1. Sr3GaN3 [P6_3/m]: DFT (PBE) a 7.617 Å, lattice parameter c 5.438 Å, D_calc 4.554 g/cm^3, avg. NN distance rNN 2.196 Å, Ga–neighbour distance averaged over the 3 closest atoms 1.928 Å [expt.: a = 7.584, c = 5.41 Å (235 K, X-ray diffraction), density 4.616 g/cm³ (hexagonal, 235 K, calculated from X-ray cell)]
2. Mg3FeB8 [Cmmm], point defect Mn_Mg (site 2 of 2), sublattice concentration 1/6: DFT (PBE) a 6.662 Å, cell parameter along the b axis 10.46 Å, lattice parameter c 3.012 Å, avg. dopant–NN distance (12 neighbors) 2.378 Å, relative change in mean atomic volume -2.172 %
3. TiRuTe [F-43m]: DFT (r2SCAN) a 6.106 Å
4. LiHS [Ama2]: DFT (PBEsol) a 6.106 Å, cell parameter along the b axis 5.516 Å, lattice parameter c 5.419 Å [expt.: a = 6.157, b = 5.618, c = 5.515 Å (diffraction, on the paper's own axes)]
5. In2GaAl3N6 [P31m]: DFT (PBE) a 5.689 Å, lattice parameter c 5.362 Å, D_calc 5.130 g/cm^3, avg. NN distance rNN 1.953 Å, separation of the closest pair of atoms 1.890 Å
6. HfZrSi2O8 [I-4m2], Al substituting for Si (site 2 of 2), 1 in 6: DFT (PBEsol) a 6.613 Å, lattice parameter c 6.042 Å, avg. dopant–NN distance (4 neighbors) 1.740 Å, relative change in mean atomic volume 1.102 %
7. ordered MoSe0.5Te1.5 [P3m1], point defect Bi_Se, sublattice concentration 1/4: r²SCAN+D3(BJ) a 3.506 Å, lattice parameter c 13.73 Å, avg. dopant–NN distance (3 neighbors) 2.813 Å, relative change in mean atomic volume 1.064 %
8. SbVSe4 [P-6m2], point defect Cl_Se (next to 3 Sb), 6.25% Cl doping: PBE+D3(BJ) a 3.478 Å, lattice parameter c 12.79 Å, avg. dopant–NN distance (3 neighbors) 2.886 Å, relative change in mean atomic volume 0.214 %
9. Hg2GeO4 [Fddd]: PBE+D3(BJ) a 6.667 Å, cell parameter along the b axis 10.81 Å, lattice parameter c 11.68 Å, D_calc 8.488 g/cm^3, avg. NN distance rNN 1.875 Å, average layer-to-layer distance 2.701 Å [expt.: a = 6.603, b = 10.596, c = 11.485 Å (diffraction, on the paper's own axes)]
10. Na2Be2O3 [P2_1/c], point defect Hg_Na, sublattice concentration 1/8: DFT (r2SCAN) a 4.959 Å, cell parameter along the b axis 5.256 Å, lattice parameter c 5.388 Å, avg. dopant–NN distance (4 neighbors) 2.447 Å, relative change in mean atomic volume 3.738 %
11. BeSiP2 [R3m]: DFT (PBEsol) a 3.605 Å, lattice parameter c 17.55 Å
12. orthorhombic ZnSiN2, point defect Al_Si, sublattice concentration 1/8: DFT (PBE) a 5.324 Å, cell parameter along the b axis 6.330 Å, lattice parameter c 5.080 Å, avg. dopant–NN distance (4 neighbors) 1.870 Å, relative change in mean atomic volume 1.261 %